Within MACE-MPA-0 (machine-learned potential), rhombohedral HfTaCa2O6 (R3) is found to have a lowest optical-branch frequency at the BZ center (negative for an imaginary mode) of 147.8 cm^-1. Within HSE06, ZrAu3S4 (P-43m) (remark: doubtful: it includes the strain energy of another functional's geometry) is found to have an E_f of -0.43 eV/atom. Within HSEsol, tetragonal Mn2NdBaO5 (P4/mmm) is found to have a highest spin magnetic moment among all atomic sites of 4.083 μ_B. Within r2SCAN, SnGeSi3 (Imm2) is found to have an E_f of 0.10 eV/atom. tetragonal PbFe5 (P4/mmm) (AFM, alternating (110) planes) was studied in vdW-DF (remark: doubtful: it includes the strain energy of another functional's geometry), where its energy difference E − E(FM start) equals 234.7 meV per Fe atom. Within PBEsol, monoclinic Ni2Co3V (C2/m) (remark: doubtful) is found to have a V/N of 10.5 Å^3/atom. Within r2SCAN, CuAlW2O8 (P-3m1) is found to have a calculated E_g of 1.92 eV. monoclinic C8H4Cl2N2 (C2/c) (external pressure of 2 GPa) was studied in r2SCAN+D3(BJ), where its a-axis lattice constant equals 3.600 Å, its unit-cell parameter b equals 18.39 Å, its c-axis length equals 10.30 Å, its crystal density equals 1.942 g/cm^3, its avg. NN distance r_NN equals 1.249 Å and its distance from carbon to the closest atom in its first coordination shell equals 1.081 Å. As measured, C8H4Cl2N2 (C2/c) has a = 3.828, b = 18.905, c = 10.887 Å (120 K, X-ray diffraction, on the paper's own axes). Within LDA, monoclinic silicon(IV) bromide (C2/c) (external pressure of 8 GPa) is found to have a calculated direct band gap of 3.646 eV. Within rev-vdW-DF2, monoclinic CrPSe4 (C2/m) is found to have an E_f of -0.24 eV/atom. rhombohedral BiAu2AgCa4 (R-3m) was studied in PET-OMat-S (machine-learned potential), where its E_f equals -0.69 eV/atom. orthorhombic CdNa2Br4 (Cmmm) ([001] axis strained uniaxially by -1.5%) was studied in LDA, where its ΔE vs. the undeformed cell equals 0.728 meV per atom and its applied uniaxial stress (σ > 0 for tension) equals -0.554 GPa. Within PBEsol, monoclinic H4CrO2Cl2 (C2/m) (uud state) is found to have an avg. NN distance r_NN of 1.349 Å. cubic CaSiSe3 (Pm-3m) was studied in HSE06, where its D(E) averaged from about 0.2 eV below to about 0.2 eV above E_F equals 0.363 states/eV per atom. Within HSE06+D3, triclinic H2AlCl5 (P1) is found to have a V/N of 25.6 Å^3/atom. Within MS-B86bl, tetragonal FeRuSrP2 (I-4m2) is found to have an E_f of -0.76 eV/atom. tetragonal NiCaO (P4_2/mmc) was studied in LDA, where its elastic constant C44 equals 40.36 GPa, its Poisson's ratio (Voigt–Reuss–Hill average) equals 0.296, its longitudinal wave velocity of the polycrystalline aggregate equals 6.397 km s⁻¹, its shear sound speed (polycrystalline) equals 3.445 km s⁻¹ and its Debye temperature from elastic constants equals 479.3 K. MoCu8 (I4/mmm) was studied in PET-MAD-S 1.6 (machine-learned potential) (remark: without LO-TO splitting), where its maximum zone-center phonon frequency (no LO-TO splitting) equals 267 cm^-1. Within r2SCAN+D3(BJ), monoclinic AlNbO4 (C2/m) (+0.75% uniaxial strain along [010]) is found to have a ΔE vs. the undeformed cell of 0.587 meV per atom and an applied uniaxial stress (σ > 0 for tension) of 2.142 GPa. Within HSE06, monoclinic BiSc4TeSeS (P2/m) (remark: doubtful: it includes the strain energy of another functional's geometry) is found to have an E_f of -1.46 eV/atom. Within r2SCAN, 36H-SiC (P3m1) is found to have a V/N of 10.3 Å^3/atom. When it is measured, the volume is 10.33 Å³/atom (diffraction). Within PBEsol, tetragonal AlYO2S (P4mm) (ε_biax = -3.6% in the (001) plane) is found to have a V/N of 13.7 Å^3/atom. Within WC, tetragonal dimolybdenum nitride (P4_2/mnm) is found to have an E_f of -0.45 eV/atom. When Mo2N (phase not stated) is measured, the formation enthalpy is -19.5 kcal/mol (298.15 K, combustion calorimetry). monoclinic ordered SbGaS0.5Te2.5 (Cm) was studied in LDA, where its D(E) averaged from about 0.2 eV below to about 0.2 eV above E_F equals 0.143 states/eV per atom. Within PET-OMAD-S+D3(BJ) (machine-learned potential), As2SSe2 (C2/m) (at 0.5 GPa) is found to have a V/N of 20.4 Å^3/atom. Within PBEsol, tetragonal Zn2CoMn (I4/mmm) (external pressure of 9 GPa) is found to have a V/N of 11.6 Å^3/atom. tetragonal ordered In0.25Al0.75As (I4/mmm) was studied in WC, where its D(E) averaged from about 0.2 eV below to about 0.2 eV above E_F equals 0.479 states/eV per atom. Within PBEsol+DMFT, MnRhCoSi (F-43m) (-2% biaxial strain in the (001) plane) is found to have a long-time d-shell moment in the paramagnet (maximum over sites) of 3.541 μ_B and a maximum instantaneous local moment of a d shell of 3.699 μ_B. tetragonal SnTiBa2O6 (P4/mmm) was studied in SevenNet-l3i5 (machine-learned potential), where its V/N equals 13.9 Å^3/atom. Within r2SCAN+D3(BJ), triclinic C14H4Br10 (P-1) (external pressure of 3 GPa) is found to have a directionally averaged hole effective mass (harmonic mean) of 2.035 m_e. Within PET-OMat-S (machine-learned potential), tetragonal Cu3AgMo2Ni2 (P4mm) is found to have a G_H of 63.67 GPa, an aggregate Young's modulus Y (VRH) of 169.0 GPa, an elastic constant C11 of 300.7 GPa, an elastic constant C12 of 87.24 GPa, an elastic constant C13 of 125.9 GPa and an elastic constant C33 of 200.1 GPa. cubic URb2Br6 (Fm-3m) ((001)-plane biaxial strain: +4.5%, cell clamped out of plane) was studied in HSE06, where its magnetic moment equals 0.22 Bohr magnetons per atom.